Simulation summary

Crystal; Space group; experiment; Functional; Remark; Result
CrNi6Sn; P4/mmm; -; DFT (r2SCAN); -; "largest atomic magnetic moment 2.36 Bohr magnetons; magnetisation μ_0M 0.27 T; absolute DOS spin polarization at E_F 47 %; ferromagnetic stabilization energy relative to the lowest competing magnetic order 36 meV per magnetic atom"
orthorhombic BaPuO₃; -; -; DFT (r2SCAN); the magnetic order is undecided; "largest atomic magnetic moment 3.56 Bohr magnetons; magnetisation μ_0M 0.55 T; ferromagnetic stabilization energy relative to the lowest competing magnetic order 0.0 meV per magnetic atom"
Sc₂MnCo₃; R3̄m, No. 166; -; revTPSS; -; "largest atomic magnetic moment 2.13 Bohr magnetons; magnetisation μ_0M 0.51 T; absolute DOS spin polarization at E_F 6 %; ferromagnetic stabilization energy relative to the lowest competing magnetic order 12 meV per magnetic atom"
Co3CuN; Pm-3m; -; revTPSS; -; "largest atomic magnetic moment 1.37 Bohr magnetons; magnetisation μ_0M 1.02 T; absolute DOS spin polarization at E_F 61 %; ferromagnetic stabilization energy relative to the lowest competing magnetic order 53 meV per magnetic atom"
Nb6InSb; Pm-3; -; DFT (r2SCAN); the magnetic order is undecided; "largest atomic magnetic moment 0.05 Bohr magnetons; magnetisation μ_0M 0.05 T; absolute DOS spin polarization at E_F 4 %; ferromagnetic stabilization energy relative to the lowest competing magnetic order 1 meV per magnetic atom"
CoZn2; I41/amd; -; DFT (r2SCAN); -; "largest atomic magnetic moment 1.71 Bohr magnetons; magnetisation μ_0M 0.51 T; absolute DOS spin polarization at E_F 33 %; ferromagnetic stabilization energy relative to the lowest competing magnetic order 38 meV per magnetic atom"
Ba₂NbVO₆; I4/mmm, No. 139; -; DFT (r2SCAN); the magnetic order is undecided; "largest atomic magnetic moment 1.42 Bohr magnetons; magnetisation μ_0M 0.00 T; absolute DOS spin polarization at E_F 0.00 %"
MnCu₄Sn; F4̄3m, No. 216; ordered moment = 4.7 μB (for Mn, at 22 K, by neutron diffraction); DFT (r2SCAN); -; "largest atomic magnetic moment 4.25 Bohr magnetons; magnetisation μ_0M 0.00 T; absolute DOS spin polarization at E_F 0.00 %; ferromagnetic stabilization energy relative to the lowest competing magnetic order -54 meV per magnetic atom"
CaMo₂O₄; I4̄m2, No. 119; -; r2SCANh; -; "largest atomic magnetic moment 1.40 Bohr magnetons; magnetisation μ_0M 0.00 T"
AlCrW₂O₈; P2/c, No. 13; -; r2SCAN+U; -; "largest atomic magnetic moment 2.44 Bohr magnetons; magnetisation μ_0M 0.00 T; ferromagnetic stabilization energy relative to the lowest competing magnetic order -21 meV per magnetic atom"
Ba2IrO5; Pnma; -; DFT (r2SCAN); -; "largest atomic magnetic moment 1.02 Bohr magnetons; magnetisation μ_0M 0.00 T; ferromagnetic stabilization energy relative to the lowest competing magnetic order -61 meV per magnetic atom"
βII-Li₂FeSiO₄; -; -; DFT (r2SCAN); -; "largest atomic magnetic moment 3.26 Bohr magnetons; magnetisation μ_0M 0.00 T; ferromagnetic stabilization energy relative to the lowest competing magnetic order -7 meV per magnetic atom"
SrNi₂(AsO₄)₂; R3̄, No. 148; -; r2SCAN+U; -; "largest atomic magnetic moment 1.71 Bohr magnetons; magnetisation μ_0M 0.00 T; ferromagnetic stabilization energy relative to the lowest competing magnetic order -4 meV per magnetic atom"
Co13Pt3; P-6m2; -; r2SCAN+rVV10; -; "largest atomic magnetic moment 2.05 Bohr magnetons; magnetisation μ_0M 1.60 T; absolute DOS spin polarization at E_F 67 %; ferromagnetic stabilization energy relative to the lowest competing magnetic order 127 meV per magnetic atom"
TiCrIr₂B₂; P6̄2m, No. 189; TiCrIr2B2 (phase not stated): saturation moment per atom = 0.0083 μB (2 K, at 5 T); DFT (r2SCAN); the magnetic order is undecided; "largest atomic magnetic moment 1.92 Bohr magnetons; magnetisation μ_0M 0.12 T; absolute DOS spin polarization at E_F 21 %; ferromagnetic stabilization energy relative to the lowest competing magnetic order -85 meV per magnetic atom"
BaRuO₄; I4₁/a, No. 88; -; DFT (r2SCAN); -; "largest atomic magnetic moment 0.80 Bohr magnetons; magnetisation μ_0M 0.00 T; ferromagnetic stabilization energy relative to the lowest competing magnetic order -6 meV per magnetic atom"
HfMn₂Ga₅; I4/mmm, No. 139; -; DFT (r2SCAN); the magnetic order is undecided; "largest atomic magnetic moment 3.24 Bohr magnetons; magnetisation μ_0M 0.58 T; absolute DOS spin polarization at E_F 23 %; ferromagnetic stabilization energy relative to the lowest competing magnetic order 2 meV per magnetic atom"
CaLaFeTaO₆; Pc, No. 7; -; r2SCAN+U; -; "largest atomic magnetic moment 3.45 Bohr magnetons; magnetisation μ_0M 0.00 T; ferromagnetic stabilization energy relative to the lowest competing magnetic order -5 meV per magnetic atom"
Pb₂EuI₆; P3̄1m, No. 162; -; r2SCAN+rVV10; the magnetic order is undecided; "largest atomic magnetic moment 6.92 Bohr magnetons; magnetisation μ_0M 0.21 T; ferromagnetic stabilization energy relative to the lowest competing magnetic order 0.0 meV per magnetic atom"
mu-Nb₆Co₇; R3̄m, No. 166; -; r2SCAN+rVV10; -; "largest atomic magnetic moment 1.89 Bohr magnetons; magnetisation μ_0M 0.00 T; absolute DOS spin polarization at E_F 0.00 %; ferromagnetic stabilization energy relative to the lowest competing magnetic order -5 meV per magnetic atom"
SrLaBi; I4/mmm, No. 139; -; DFT (r2SCAN); the magnetic order is undecided; "largest atomic magnetic moment 0.39 Bohr magnetons; magnetisation μ_0M 0.07 T; absolute DOS spin polarization at E_F 28 %; ferromagnetic stabilization energy relative to the lowest competing magnetic order 0.0 meV per magnetic atom"
NiAs-type CrSb; -; ordered moment = 2.7 μB (hexagonal, for Cr, neutron diffraction); DFT (r2SCAN); -; "largest atomic magnetic moment 3.24 Bohr magnetons; magnetisation μ_0M 0.00 T; absolute DOS spin polarization at E_F 0.00 %; ferromagnetic stabilization energy relative to the lowest competing magnetic order -80 meV per magnetic atom"
NiCu7; R-3m; -; DFT (r2SCAN); the magnetic order is undecided; "largest atomic magnetic moment 0.45 Bohr magnetons; magnetisation μ_0M 0.05 T; absolute DOS spin polarization at E_F 14 %; ferromagnetic stabilization energy relative to the lowest competing magnetic order 0.0 meV per magnetic atom"
L21 Fe₂VSi; -; -; DFT (r2SCAN); -; "largest atomic magnetic moment 1.45 Bohr magnetons; magnetisation μ_0M 0.00 T; absolute DOS spin polarization at E_F 0.00 %"